Nb2TiC3 (P-3m1); r2SCAN; modulus of rigidity 211 GPa; E 512 GPa
Na3CaFe2P3O12 (R-3c); r²SCAN+U; density ρ 3.34 g/cm3; signed distance to the hull of all other phases (positive above) 40 meV atom⁻¹
V3K2O8 fresnoite; HSE06 (remark: the magnetic order is undecided); largest site-resolved magnetic moment 0.67 μ_B; μ0M 0.05 T; energy of the lowest non-ferromagnetic order relative to the ferromagnetic state 0.0 meV per magnetic atom; vs experimental value: ordered moment 0.72 μB (single crystal, for V, 1.6 K, single-crystal neutron diffraction)
CdHgTe2 (F-43m), (100) face; r²SCAN+rVV10; surface energy γ 0.34 J/m²
Al2CaS3 (C2/m); r2SCAN; density ρ 2.14 g/cm3; signed distance to the hull of all other phases (positive above) 129 meV atom⁻¹; E_coh 4.44 eV atom⁻¹
Mo19Si5 (Pmmm); r2SCAN; V/N 14.8 Å³ per atom
Co11Ca2O22 (P-1); r²SCAN+U; density ρ 4.41 g/cm3; signed distance to the hull of all other phases (positive above) 86 meV atom⁻¹
Ca4CoHf6Ti5O27F (P1); r²SCAN+rVV10; calculated band gap 2.26 eV